[rVV10] InS [P-6m2] (remark: without LO-TO splitting): highest-frequency Γ mode without LO–TO splitting = 277 cm^-1; vs experiment: InS (Pnnm): highest zone-centre phonon 317.6 cm⁻¹ (single crystal, 300 K, Raman scattering)
[PBEsol] Mg2 S7 Zn5 [#160]: orientationally averaged effective hole mass (harmonic average) = 0.492 m_0, isotropic shear modulus μ (Hill approximation) = 27.62 GPa, Hill-averaged Young's modulus = 73.40 GPa, C11 = 117.4 GPa, C12 = 51.64 GPa
[PET-OMat-S (machine-learned potential)] C1 Pb2 Si5 [#35]: isotropic shear modulus μ (Hill approximation) = 21.90 GPa, Hill-averaged Young's modulus = 59.12 GPa, Poisson's ratio (Voigt–Reuss–Hill average) = 0.350, longitudinal wave speed c_L in a polycrystal = 4.209 km s⁻¹, v_t (polycrystal) = 2.022 km s⁻¹, Debye temperature Θ_D from the average sound velocity = 241.7 K
[SevenNet-0 (machine-learned potential)] Au1 La1 Y4 [#123] (remark: without LO-TO splitting): highest-frequency Γ mode without LO–TO splitting = 139 cm^-1
[r²SCAN] Cd4S3Te [Amm2]: unit-cell parameter a = 4.281 Å, unit-cell edge length b = 8.569 Å, cell parameter along the c axis = 12.07 Å, density ρ = 5.052 g/cm3, avg. NN distance r_NN = 2.583 Å
[HSE06+BSE] Al2 Bi1 La1 O6 [#44]: refractive index at λ = 589 nm from the Bethe–Salpeter equation = 2.344
[r²SCAN] Cd1 Cl3 F1 Rb2 [#71]: E_form = -2.13 eV/atom
[PBEsol] Ag2 Au1 In1 [#99]: N(E) within ~0.2 eV of E_F = 0.345 states/eV per atom, C11 = 97.01 GPa, C12 = 99.83 GPa, C13 = 97.46 GPa, C33 = 177.4 GPa, C44 = 29.62 GPa
[r²SCAN] orthorhombic CrB (remark: without LO-TO splitting): highest-frequency Γ mode without LO–TO splitting = 836 cm^-1
[r²SCAN] Sc3GaAlN5 [R3m], +1.5% uniaxial strain along [0001]: low-frequency dielectric constant = 11.6
[PET-MAD-S 1.6 (machine-learned potential)] LiRhTe2 [P-3m1]: E_form = -0.72 eV/atom
[HSE06] Cd1 Hg1 La1 Sc1 [#216] (remark: without LO-TO splitting): highest-frequency Γ mode without LO–TO splitting = 141 cm^-1